Computed values

| formula | symmetry | system | expt. | functional | remark | result |
|---|---|---|---|---|---|---|
| Mo2RuCoSi2 | Pmmm | - | - | RPBE | doubtful: it includes the strain energy of another functional's geometry | ΔH_f -0.01 eV/atom |
| Ge7Sn | #8 | - | - | MACE-MPA-0 (machine-learned potential) | - | mean atomic volume 24.9 Å^3/atom |
| rock-salt TiN | Fm-3m | - | - | PBEsol | without LO-TO splitting | top zone-centre optical mode 536 cm-1 |
| PbBr2 | P63mc | - | PbBr2 (Pnma): band gap 4.1 eV (8 K, two-photon excitation spectroscopy) | r2SCAN | - | computed lowest direct bandgap 2.892 eV |
| zinc-blende tin carbide | #216 | - | - | PBE | - | a 5.089 angstrom; volumetric mass density 6.587 g/cm³; mean distance to the closest neighbouring atom 2.204 angstrom; shortest C nearest-neighbour distance 2.204 angstrom; longest C bond length in the first coordination shell 2.204 angstrom |
| AgTaS3 | #161 | - | AgTaS3 (Cmc21): volume 18.39 Å³/atom (diffraction) | PBEsol | - | mean atomic volume 19.6 Å^3/atom |
| trigonal Se | P3221 | +1.6% biaxial strain in the (10-10) plane, other dimensions held | - | r²SCAN+D4 | - | E_strained − E_unstrained 2.677 meV/atom; average in-plane stress (tensile positive) 1.083 GPa |
| InGa3Sb4 | #6 | ε_[001] = -4.5%, uniaxial | - | PBE | - | mean atomic volume 30.9 Å^3/atom |
| AuTlAsCl | #156 | - | - | LDA | doubtful: it relaxed to a cell whose proportions differ from the given one's by over 8% | mean atomic volume 28.5 Å^3/atom |
| GaAlN2 | #156 | biaxially strained by -2.4% in the (0001) plane, cell otherwise fixed | - | HSE06@PBE | - | computed lowest direct bandgap 4.282 eV |
| LaYTa2O8 | #3 | biaxially strained by +2.4% in the (001) plane, cell otherwise fixed | - | PBE | - | computed lowest direct bandgap 4.133 eV |
| ZrTi3Si8 | #21 | - | - | RPBE | - | DOS near E_F (about ±0.4 eV) 0.355 states/eV per atom |